{"compound": "TiTl2Cl5", "space_group": "Pmmm", "method": "HSE06", "sizes of the largest moments within atomic spheres (Ti) [μB]": 0.81}
{"compound": "V3SeCl7", "space_group": "Cm", "method": "HSE06", "sizes of the largest moments within atomic spheres (V) [μB]": 1.75}
{"compound": "CoHfBr6", "space_group": "P-31c", "method": "HSE06", "sizes of the largest moments within atomic spheres (Co) [μB]": 2.68}
{"compound": "Ti2GdO5", "space_group": "Pbam", "method": "HSE06", "sizes of the largest moments within atomic spheres (Gd) [μB]": 6.89, "sizes of the largest moments within atomic spheres (Ti) [μB]": 0.61}
{"compound": "Ca2NiPaO6", "space_group": "C2/m", "method": "HSE06", "sizes of the largest moments within atomic spheres (Ni) [μB]": 0.92}
{"compound": "AlCu6O8Cl", "space_group": "R-3m", "method": "HSE06", "sizes of the largest moments within atomic spheres (Cu) [μB]": 0.70, "sizes of the largest moments within atomic spheres (O) [μB]": 0.12}
{"compound": "Ti3OCl7", "space_group": "Cm", "method": "HSE06", "sizes of the largest moments within atomic spheres (Ti) [μB]": 0.72}
{"compound": "CrLi2Cl4", "space_group": "C2/c", "method": "HSE06", "sizes of the largest moments within atomic spheres (Cr) [μB]": 3.47}
{"compound": "anapaite (Ca2Fe(PO4)2·4H2O)", "method": "HSE06", "sizes of the largest moments within atomic spheres (Fe) [μB]": 3.45}
{"compound": "UCoO4", "space_group": "Imma", "method": "HSE06", "sizes of the largest moments within atomic spheres (Co) [μB]": 2.59, "measured": "ordered moment = 4 μB (for Co, neutron powder diffraction at liquid-helium temperature)"}
{"compound": "NH4Fe(HCO2)Cl2", "space_group": "C2/c", "method": "HSE06", "sizes of the largest moments within atomic spheres (Fe) [μB]": 3.44}
{"compound": "C6H6ClCuNO3", "space_group": "P-1", "method": "HSE06", "sizes of the largest moments within atomic spheres (Cu) [μB]": 0.78}